DFT results

| compound | symmetry | measured | theory | remark | result |
|---|---|---|---|---|---|
| TbPO4 | #141 | - | revPBE+D3 | 4f levels left out | calculated smallest valence-to-conduction band separation at the same k-point 6.12 eV |
| calcite-type FeBO3 | - | a = 4.626, c = 14.496 Å (calcite structure) | revTPSS | - | unit-cell edge length a 4.639 Å; c-axis length 14.455 Å |
| K2SO4 | Pnma | highest zone-centre phonon 1146 cm⁻¹ (powder, Raman) | r2SCAN | without LO-TO splitting | highest optical phonon frequency at Γ 1164 cm⁻¹ |
| rhombohedral LaAlO3 | - | volume 10.85 Å³/atom (diffraction) | r2SCAN+D3 | - | volume per atom 10.8 Å^3/atom |